Simulation summary

[DFT-r2SCAN] IrLa2Pd [P4/mmm], (110) facet, 5.0 Å thick film: mean distance to the closest neighbouring atom = 2.815 Å, height difference between the highest and lowest nuclei in the film = 2.694 Å, smallest interatomic separation = 2.790 Å
[DD-r²SCANH] Ba3O7Sn2 [I4/mmm]: calculated largest energy gap near the Fermi level = 4.654 eV, calculated gap between the highest occupied and lowest unoccupied levels = 4.654 eV
[DFT-HSE06] InAg [Pmma]: average volume per atom = 20.7 Å^3/atom
[r²SCAN+SOC] Mg3Nb6O11 [P-3m1], scandium substitutional on magnesium (4-fold site), 1 out of 6 (remark: doubtful: it includes the strain energy of another functional's geometry): substitution energy E_sub = -0.97 eV
[DFT (LDA)] AlAu2Mg [I4/mmm]: calculated VBM–CBM gap = 0.00 eV
[DFT-PBEsol] GeLa2Pd2 [P4/mbm]: density of states within about 0.2 eV of the Fermi energy = 0.626 states/eV per atom
[r²SCAN+D3(BJ)-ATM] AgAs4Cu3La2 [P-4m2], neutral arsenic vacancy (site 3 of 3), 30-atom host supercell: density of states within about 0.4 eV of the Fermi energy = 0.268 states/eV per atom
[WC] AlAs5BGa3 [Cm], (010) facet, 7.7 Å thick film: calculated VBM–CBM gap = 0.81 eV
[DFT-r2SCAN] Pd3PtW2, (110) thin film, ~9 Å thick, indexed on the ordered crystal's axes, outermost Pd replaced by Cu: density of states within about 0.2 eV of the Fermi energy = 0.487 states/eV per atom
[DFT-r2SCAN] pyrite-type palladium dinitride [Pa-3], copper substitutional on palladium, 1 out of 16: lattice constant a = 5.011 Å, average distance from the impurity site to the 6 nearest atoms = 2.172 Å, volume change per atom = -0.339 %
[DFT-PBEsol] Nb3Ni [Pm-3n], iron substitutional on nickel, 1 out of 8: substitution energy E_sub = 0.14 eV
[DFT-HSE06] Hf2IrCo2 [P4/mbm], (100) surface, 9.9 Å film: calculated VBM–CBM gap = 0.00 eV
[PBEsol+DMFT] F6NaRhSr [P312], neutral interstitial oxygen atom, 27-atom host supercell: largest long-lived d-shell local moment in the paramagnetic state = 0.262 μB, max. instantaneous d moment = 1.088 μB
[optPBE-vdW] AgBaFSe [P4/nmm], (100) facet, 8.6 Å thick film: E_vac − E_CBM = 2.89 eV
[DD-r²SCANH] ordered Cs0.5K0.5NaTe [C2/m], lead substitutional on sodium, 1 out of 8 (remark: doubtful): calculated largest energy gap near the Fermi level = 2.156 eV
[vdW-DF3-opt1] AgAl3NiPt [P3m1], neutral silver interstitial, vs. pure elements, 24 atoms/cell (remark: doubtful: it includes the strain energy of another functional's geometry): E_form = 1.54 eV
[r²SCAN+rVV10] LiMgN (lithium magnesium nitride) [F-43m], (110) facet, 7.0 Å thick film: E_vac − E_CBM = 2.63 eV
[MS-B86bl] ordered In1.5Ga1.5Se4 [R-3m]: density of states within about 0.4 eV of the Fermi energy = 0.267 states/eV per atom
[DFT-r2SCAN] FeVO4 (iron(III) vanadate) [Imma]: maximum spin magnetic moment on a single atom = 3.970 μB [lab value: FeVO4 (P-1): ordered moment = 4.51 μB (for Fe, the largest of three sites, along the ellipse's major axis, at 2 K, by neutron diffraction)]
[DFT-PBEsol] orthorhombic silver indium diselenide, (010) facet, 17.1 Å thick film: surface energy γ = 0.30 J/m²
[DFT-PBEsol] MnPt6Y [P4/mmm], iron substitutional on platinum (next to 8 Pt and 4 Y), 1 out of 24: substitution energy E_sub = 1.49 eV
[r²SCAN+rVV10] AlHfNiPd [P6_3mc]: density of states within about 0.4 eV of the Fermi energy = 0.501 states/eV per atom
[DFT-HSE06] CuNiSr2 [R3m], (11-20) facet, 4.2 Å thick film: electron work function = 2.83 eV
[DFT-r2SCAN] Ag4Ga5Zn2 [C2/m]: lattice constant a = 19.61 Å, cell parameter along the b axis = 2.950 Å, unit-cell parameter c = 6.497 Å, crystal density = 8.248 g/cm³, mean distance to the closest neighbouring atom = 2.726 Å, β (conventional cell) = 102.7 °